Simulation summary

Q: What does DFT-PBEsol give for orthorhombic PbPN₃ [Amm2]?
A: The volume is 14.8 Å³ per atom.

Task: estimate the DFT (LDA) result for hexagonal GeSb₂Te₄ (remark: doubtful: the gap is so narrow that the bands may be crossed or inverted).
Answer: calculated band-gap energy 0.08 eV

Task: estimate the HSE06@PBE result for a sheet of MgSnS2 (+4% uniaxial strain along a shortest lattice vector, other dimensions held) (remark: doubtful).
Answer: electron affinity χ 4.58 eV

Q: What does DFT-PBEsol give for trigonal CaZn₂P₂ [P3̄m1] (under biaxial strain of -2% in the (0001) plane)?
A: The electron band mass is 0.33 m_e.

Q: What does WC give for SrCaCu2Sb2 [P-3m1] (remark: doubtful)?
A: The density of states N(E) averaged over approximately E_F ± 0.2 eV is 0.068 states/eV per atom.

Q: What does DFT-PBE give for monoclinic ordered Si₀.₅Ge₀.₅ [Cm] (under biaxial strain of +1.6% in the (001) plane)?
A: The volume is 22.7 Å³ per atom.

Task: estimate the DFT-PBE result for orthorhombic VTaO₂Se₂ [Cmmm].
Answer: calculated band-gap energy 0.00 eV

Q: What does r²SCAN+rVV10 give for BaMoP2O8 [C2/m] (+1.6% biaxial strain in the (001) plane, other dimensions held)?
A: The magnetic moment per atom is 0.17 μB per atom.

Task: estimate the PET-OMat-S (machine-learned potential) result for Sc5Al3N8 [Pm] (-2.4% biaxial strain in the (001) plane).
Answer: volume 10.0 Å³ per atom

Q: What does DFT-PBEsol give for moissanite-6H (SiC) (initial symmetry P63mc) (remark: doubtful: it includes the strain energy of another functional's geometry)?
A: The relative energy E_rel (reference: Cm structure) is -608.7 meV/atom.

Task: estimate the DFT-PBE result for tetragonal BaPbTi₂O₆ [I4mm] (under biaxial strain of +1% in the (110) plane).
Answer: lattice parameter along the a axis 5.507 Å, unit-cell parameter c 9.380 Å, ρ 6.261 g/cm³, mean NN distance 2.022 Å, minimum distance from Pb to its nearest neighbors 2.454 Å and maximum distance from Pb to its first-shell neighbors 2.484 Å

As measured, GaSb (zincblende, F-43m) has a bulk modulus of 56.35 GPa (single crystal, 300 K).
Task: estimate the DFT-PBE result for 2H-GaSb.
Answer: bulk modulus 45 GPa

Task: estimate the PBE0@PBE result for GaAl2BN4 [Aem2].
Answer: calculated band-gap energy 4.87 eV

As measured, CaH2 (Pnma) has a = 5.945, b = 3.592, c = 6.805 Å (powder X-ray diffraction, on the paper's own axes) and a density of 1.9 g/cm³ (298 K).
Q: What does DFT-PBEsol give for cotunnite-type CaH2 [Pnma]?
A: The lattice parameter along the a axis is 5.808 Å, the lattice parameter b is 3.532 Å, the unit-cell parameter c is 6.682 Å, the ρ is 2.040 g/cm³ and the mean NN distance is 2.269 Å.

Q: What does rev-vdW-DF2 give for a two-dimensional (2D) nanosheet of NbW₂S₅Se (uniaxial strain of +3% parallel to the shortest primitive vector)?
A: The density of states N(E) averaged over approximately E_F ± 0.2 eV is 0.316 states/eV per atom, the strain energy per atom is 10.02 meV/atom and the σ_2D (uniaxial, tensile positive) is 3.392 N/m.

Task: estimate the LAK result for orthorhombic Sn₃ZnO₄ [Cmmm].
Answer: density of states N(E) averaged over approximately E_F ± 0.2 eV 0.248 states/eV per atom